First-principles data

r2SCAN+rVV10 predicts that C4H3N3O4Zn [Pca21, no. 29] has an elastic constant (C44) of 6.3 GPa, an elastic constant (C55) of 5.0 GPa and an elastic constant (C66) of 2.0 GPa.
HSE06 gives Rb2KIrCl6 [P-3m1, no. 164] a theoretical band gap of 3.6 eV.
In the lab, Na3SiTe3 (P21/c) shows a volume of 30.87 Å³/atom (diffraction). r2SCAN+rVV10 predicts that Na3SiTe3 [P21/c] has a volume of 30 Å³ per atom.
r2SCAN gives SrCaGa2Sn2 [P63/mmc, no. 194] a reflectance (450 nm) of 54 %, a reflectance (550 nm) of 52 %, a reflectance (633 nm) of 51 % and a reflectance (650 nm) of 51 %.
r2SCAN+rVV10 predicts that Sr2TlN [Cmcm] has a nearest neighbours (Sr–N) of 2.52 Å and a nearest neighbours (Tl–Tl) of 3.13 Å.
r2SCAN gives VGe2 [P6222, no. 180] a formation energy of -0.1 eV per atom.
r2SCAN predicts that Pr5Ta2O12 [C2/m] has a formation energy of -3.5 eV per atom.
r2SCAN gives LiRh2Si2 [P4/mbm, no. 127] a permittivity at 633 nm (ε1) of 3.2 and a permittivity at 633 nm (ε2) of 11.
r2SCAN gives TiMo [Imma, no. 74] a unscreened plasma energy of free electrons of 5.17 eV, a least unscreened plasma energy over polarisations of 4.25 eV, a lowest plasmon of 10.63 eV, a sunlight absorbed by an opaque piece of 37 %, a daylight through a 10 nm film of 16 % and a width of hyperbolic range of 0.00 eV.
r2SCAN gives Sc4BiSbSe2 [P2/m, no. 10] a wavelength (dip in reflectance) of 630 nm and a reflectance (dip in reflectance) of 35 %.
r2SCAN gives Rh2Sn [Pnma, no. 62] a net magnetic moment of 0.1 μB per atom.
r2SCAN+rVV10 predicts that K3NpTi2Se6 [C2/m, no. 12] has a net magnetic moment of 0.5 μB per atom.
r2SCAN predicts that Co2Ni3Pt4 [C2/m, no. 12] has a states at the Fermi level per eV per atom of its element (Co 3d) of 0.91, a states at the Fermi level per eV per atom of its element (Ni 3d) of 0.83 and a states at the Fermi level per eV per atom of its element (Pt 5d) of 0.42.
r2SCAN gives CrMn2SbN [P4/mmm, no. 123] a largest spin moment within a sphere of 3.54 μB.
r2SCAN predicts that CaFe5P3 [Cmcm, no. 63] has a field gradient Vzz (Ca) of 0.76 ×10²¹ V/m², a field gradient's asymmetry (Ca) of 0.89, a quadrupole coupling size (Ca) of 0.755 MHz and a highest NQR line (Ca) of 0.148 MHz.
r2SCAN predicts that MnNiRuAl [F-43m] has a site moments (Mn) of 3.42 μB, a site moments (Ni) of 0.62 μB, a site moments (Ru) of 0.19 μB and a site moments (Al) of -0.04 μB.